{"formula": "Hf2Ti3NbN6", "sg": "Cm", "xc": "SevenNet-0 (machine-learned potential)", "enthalpy of formation [eV/atom]": -1.67}
{"formula": "Co3PdSi8", "sg": "C2/m", "xc": "RPBE", "remark": "doubtful: it includes the strain energy of another functional's geometry", "enthalpy of formation [eV/atom]": -0.30}
{"formula": "HfWO5", "sg": "Pmm2", "xc": "DFT (PBEsol)", "enthalpy of formation [eV/atom]": -2.66}
{"formula": "V2AlC MAX phase", "sg": "P63/mmc", "xc": "PET-OMat-S (machine-learned potential)", "enthalpy of formation [eV/atom]": -0.55, "experimental value": "formation enthalpy -188 kJ/mol (give or take 0.037, at 298 K, from a reaction's equilibrium temperature)"}